Simulation summary

According to LDA, ScMnGa (space group P4/nmm) has an elastic constant C13 of 88.74 GPa, an elastic constant C33 of 171.6 GPa, an elastic constant C44 of 46.16 GPa, a largest spin moment on one atom of 1.855 μB, a magnetocrystalline anisotropy (positive for an easy axis) of 0.073 meV/atom and a magnetocrystalline anisotropy per volume (positive for an easy axis) of 0.745 MJ/m³.
At the optB86b-vdW+U level, stibivanite (Sb2VO5) (space group C2/c) (ferromagnetic) shows a largest spin moment on one atom of 1.068 μB.
At the HSE06 level, AlB2-type CrB2 (space group P6/mmm) shows an elastic constant C13 of 65.44 GPa, an elastic constant C33 of 395.6 GPa, an elastic constant C44 of 169.5 GPa, a largest spin moment on one atom of 2.470 μB, a Poisson's ratio (Hill average) of 0.147 and a longitudinal speed of sound in a polycrystal of 10.03 km/s. In experiments on CrB2 (P6/mmm), the C13 is 119.7 GPa (single crystal, 300 K, rectangular parallelepiped resonance), the C33 is 343.3 GPa (single crystal, 300 K, rectangular parallelepiped resonance), the C44 is 143.1 GPa (single crystal, 300 K, rectangular parallelepiped resonance), the ordered moment is 0.5 μB (hexagonal C32 (AlB2-type), single crystal, for Cr, neutron scattering) and the Poisson's ratio is 0.206 (single crystal, 300 K, rectangular parallelepiped resonance).
At the PBEsol level, cobaltite (cobalt sulfarsenide) shows a calculated band gap of 0.82 eV. As measured, it has a band gap of 0.6 eV (cobaltite, 298 K).
At the PET-OMat-S (machine-learned potential) level, tetragonal Sc4FeAl3 (space group P4/mmm) (+1.6% isotropic strain within the (001) plane) shows a volume of 18.5 Å³ per atom.
At the HSE06 level, trigonal LuAgMo2O8 (space group P-3m1) (pressurized to 20 GPa) shows a change in volume of -20.51 %.
According to SevenNet-l3i5 (machine-learned potential), hexagonal Ti6CoS2 (space group P-62m) has a bulk modulus of 140 GPa.
At the PBEsol level, trigonal BaAl2V2O8 (space group P-3) (at the lattice parameters of BaAl2Zr2O8) shows a magnetic moment of 0.15 μB per atom.
According to PBEsol, CdBH5 (space group C2/c) has an electron effective mass of 0.54 electron masses.
According to r2SCAN, Ag2ZnSiO4 (space group Pc) (-1.6% biaxial strain in the (001) plane) has an electron effective mass of 0.34 electron masses.
According to PBEsol, orthorhombic copper(I) dicyanamide (CuC2N3) (space group Pnma) has a formation energy of 0.33 eV per atom.
According to MACE-MPA-0 (machine-learned potential), tetragonal KLiSn4I10 (space group I422) has a volume of 39.9 Å³ per atom.
At the MACE-MPA-0 (machine-learned potential) level, tetragonal Ba2Au4GaGe3 (space group P-4m2) shows an elastic constant C44 of 33.11 GPa, a Poisson's ratio (Hill average) of 0.317, a longitudinal speed of sound in a polycrystal of 3.292 km/s, a transverse speed of sound in a polycrystal of 1.704 km/s and an elastic Debye temperature of 198.1 K.
At the PET-OMat-S (machine-learned potential) level, TaTiCo4Mo2 (space group P-4m2) shows a volume of 13.3 Å³ per atom.
According to LDA, tetragonal AgAl2Se4 (space group P-42m) has an elastic constant C33 of 61.50 GPa, an elastic constant C44 of 16.72 GPa, a Poisson's ratio (Hill average) of 0.347, a longitudinal speed of sound in a polycrystal of 3.671 km/s, a transverse speed of sound in a polycrystal of 1.777 km/s and an elastic Debye temperature of 206.7 K.
At the HSE06 level, KRbNaHoF6 (space group P4/nmm) shows a calculated band gap of 6.79 eV.
At the PBEsol level, gamma-cesium lead iodide (space group Pnma) (+0.75% isotropic strain within the (001) plane) shows a volume of 43.8 Å³ per atom. In the lab, unstrained CsPbI3 (Pnma) shows a volume of 44.51 Å³/atom (295 K, diffraction).
According to HSE06, orthorhombic BaPbTi2O6 (space group Amm2) has a calculated smallest direct gap of 3.711 eV.
At the HSE06 level, Sc2S2Te (space group Immm) (+3% biaxial strain in the (001) plane) (remark: doubtful) shows a hole mass (harmonic mean over directions) of 0.312 m_e.
According to r2SCAN+rVV10, cubic Pb3CdS4 (space group P-43m) has an onset of strong absorption (10 per μm) of 2.272 eV, a reflectance at 589 nm of 26.68 %, a refractive index at 589 nm of 3.100, an extinction coefficient at 589 nm of 0.318, a refractive index at 193 nm of 1.247 and an extinction coefficient at 193 nm of 1.817.
At the HSE06 level, monoclinic Sc6SnGeO4 (space group C2/m) (remark: doubtful: it includes the strain energy of another functional's geometry) shows a formation energy of -2.12 eV per atom.
According to PBEsol+DMFT, hexagonal NbCo2 (space group P63/mmc) (-0.8% isotropic strain within the (0001) plane) has a largest lasting moment of a d shell in the paramagnet of 0.277 μB, a largest instantaneous moment of a d shell of 1.750 μB and a mass enhancement of the quasiparticles of 1.403.
At the B1WC level, trigonal HfSn2SSe5 (space group P3m1) ([1-100] axis strained uniaxially by +1.5%) shows a calculated smallest direct gap of 1.816 eV.
According to PET-OMat-S (machine-learned potential), MgZn3Se2Te2 (space group P3m1) (remark: without LO-TO splitting) has a highest zone-center phonon of 296 cm⁻¹.
According to HSE06, fluorite-type platinum dialuminide (space group Fm-3m) has a volume of 17.1 Å³ per atom. Experiment gives it a volume of 17.20 Å³/atom (diffraction).
According to rVV10, triclinic C9H6AuClN3PS3 (space group P-1) (pressurized to 6 GPa) (remark: doubtful: the cell isn't fully relaxed) has a hole mass (harmonic mean over directions) of 1.342 m_e.
At the r2SCAN-L level, RuPd5 (space group C2/m) shows a volume of 15.0 Å³ per atom.
According to vdW-DF3-opt1, L12 NbRu3 (space group Pm-3m) (+1.2% uniaxial strain along [110]) has a density of states within about 0.2 eV of the Fermi level of 1.151 states/eV per atom and a mean Fermi velocity of 4.678 10⁵ m/s.
At the PBEsol level, tetragonal Zr3ZnIn2 (space group P4/mmm) shows an elastic constant C33 of 151.5 GPa, an elastic constant C44 of 80.29 GPa, a Poisson's ratio (Hill average) of 0.293, a longitudinal speed of sound in a polycrystal of 4.723 km/s, a transverse speed of sound in a polycrystal of 2.555 km/s and an elastic Debye temperature of 312.4 K.
At the LDA (VWN) level, tetragonal ScTiCu4Ga2 (space group P4/mmm) (remark: doubtful: the smearing may have much effect on the result) shows a magnetic moment of 0.00 μB per atom.
At the evGW@r2SCAN level, tetragonal Li2CaGeSe4 (space group I-42m) shows a calculated smallest direct gap of 3.006 eV.
According to PBEsol, orthorhombic Rh5Ni (space group Cmmm) (remark: without LO-TO splitting) has a highest zone-center phonon of 245 cm⁻¹.